First-principles data

lead metagermanate (PbGeO3) (C2/m, No. 12), (001) face, 13.4 Å thick film | PBEsol | calculated band gap: 1.36 eV [observed: PbGeO3 (phase not stated): optical gap 3.94 eV (powder, nanostructure, flower-like microstructures of nanorods 100-300 nm wide, optical absorption edge)]
ringwoodite (magnesium orthosilicate) | HSE06@PBE | calculated band gap: 6.95 eV [observed: Mg2SiO4 (forsterite, Pnma): band gap 8.4 eV (single crystal)]
(001) As1 Cd1 surface (Pbca, No. 61), 12.2 Å thick film | PBE | calculated band gap: 0.37 eV
lithium selenogallate (LiGaSe2) (R3m, No. 160) | MS2 | calculated band gap: 0.34 eV [observed: LiGaSe2 (Pna21): band gap 3.65 eV (single crystal, 298 K)]
(010) orthorhombic zinc monoantimonide surface, 7.8 Å thick film | HSE06@PBE (remark: doubtful) | calculated band gap: 0.61 eV [observed: bulk ZnSb (Pbca): band gap 0.56 eV (298 K, from conductivity slope or optical absorption edge, not stated which)]
disilicon carbide (Si2C) (C222_1, No. 20) | PBE | calculated band gap: 0.00 eV
(11-20) Ga1 N4 Sc1 Y2 surface (R3m, No. 160), 6.6 Å thick film | HSE06 | calculated band gap: 2.05 eV
As2Te3 (C2/m), sheet, 2 layers | HSE06 | calculated band gap: 0.84 eV [observed: bulk As2Te3 (C2/m): band gap 1.0 eV (298 K)]
(010) Ge1 O4 Si1 surface (P2_1/c, No. 14), 4.4 Å thick film | HSE06@PBE | calculated band gap: 4.82 eV
(001) NaCl-type sodium bromide surface, 11.9 Å thick film | HSE06@PBE | calculated band gap: 5.41 eV [observed: bulk NaBr (NaCl structure, Fm-3m): band gap 7.5 eV]
(100) Si2 Sn1 surface (I-4m2, No. 119), 4.1 Å film with H-terminated surfaces | r2SCAN | calculated band gap: 1.58 eV
2H-tin(IV) sulfide (P-3m1, No. 164) | r²SCAN+D3(BJ)-ATM | calculated band gap: 1.80 eV [observed: band gap 2.48 eV (2H polytype, hexagonal layered, single crystal, 0 K, FTIR optical absorption)]
Fe1 Hf1 Sb2 Sc5 (Amm2, No. 38) | PBEsol | calculated band gap: 0.00 eV
SrAg2As2 (I4/mmm) | AM05 | calculated band gap: 0.00 eV
zirconium monosulfide (ZrS) (P6_3/mmc, No. 194), (10-10) face, 8.7 Å thick film | PBEsol | calculated band gap: 0.00 eV [observed: bulk ZrS (NaCl type, Fm-3m): band gap 0 eV (a metal, no gap)]
mercurous sulphate (Hg2SO4) (P2/c, No. 13) | HSE06@PBE | calculated band gap: 3.01 eV
(100) Co2 Pd1 surface (Immm, No. 71), 6.5 Å thick film | vdW-DF | calculated band gap: 0.00 eV
W2MoSi4Ge2 (C2), (001) surface, 20.1 Å film | PBEsol | calculated band gap: 0.00 eV
(11-20) As1 In2 Sb1 surface (P3m1, No. 156), 9.0 Å thick film | HSE06 | calculated band gap: 1.43 eV [observed: InAs0.50Sb0.50 (alloy, zinc blende, F-43m): band gap 0.11 eV (film, 5 K, magneto-infrared transmission)]
6H-cadmium(II) iodide (P3m1, No. 156), isolated sheet, thickness of 3 layers | LDA | calculated band gap: 2.10 eV [observed: bulk CdI2 (phase not stated): band gap 3.1 eV (bulk)]
Be1 Se2 Zn1 (I-42d, No. 122) | GLLB-SC | calculated band gap: 3.82 eV
Sb8Te3S9, sheet | PBE | calculated band gap: 0.96 eV
half-Heusler lithium zinc phosphide | PBE0@PBE | calculated band gap: 2.60 eV [observed: band gap 2.04 eV (direct)]
(11-20) S2 Se1 Zn3 surface (P3m1, No. 156), 7.7 Å thick film | GLLB-SC | calculated band gap: 3.99 eV
NbV (Cmmm), (100) surface, 6.4 Å film | PBE | calculated band gap: 0.00 eV
Cl1 F1 Li2 (P4/mmm, No. 123) | HSE06 | calculated band gap: 7.98 eV
Ge1 Sb2 Se1 Te3 (R3m, No. 160) | HSE06 | calculated band gap: 0.53 eV
Ga2PAs (Pm) | LDA | calculated band gap: 0.94 eV [observed: GaP0.5As0.5 (alloy, F-43m): band gap 2.05 eV]
(110) rutile germanium oxide surface, 9.4 Å thick film | HSE06@PBE | calculated band gap: 3.05 eV [observed: bulk GeO2 (rutile, P42/mnm): band gap 4.68 eV]
wurtzite AlP (P63mc), (10-10) surface, 13.4 Å film | HSE06@PBE | calculated band gap: 2.49 eV [observed: bulk AlP (F-43m): band gap 2.45 eV (300 K, indirect)]
Cr2 Mo1 S6 (C2/m, No. 12), isolated sheet, thickness of 2 layers | rev-vdW-DF2 | calculated band gap: 0.00 eV
Al1 B2 Fe2 (Cmmm, No. 65) | r2SCAN | calculated band gap: 0.00 eV [observed: band gap 0 eV (metallic, no gap)]